Computed values

According to DFT-PBEsol, TaSb2BiO10 (space group Cm, #8) (8 GPa) has a mean atomic volume of 12.9 Å³/atom.
According to DFT (LDA), sodium octafluorotantalate (Na3TaF8) (space group C2/c, #15) (8 GPa) has a mean atomic volume of 10.4 Å³/atom. In experiments on Na3TaF8 (C2/c) at ambient pressure, the volume is 12.28 Å³/atom (153 K, diffraction).
At the PET-OMAD-S+D3(BJ) (machine-learned potential) level, calcium indium sulfide (CaIn2S4) (space group R3m, #160) shows a mean atomic volume of 24.5 Å³/atom. In experiments on CaIn2S4 (Fd-3m), the volume is 22.33 Å³/atom (diffraction).
According to DFT-PBEsol, InNiLa (space group P-62m, #189) has a mean atomic volume of 21.5 Å³/atom.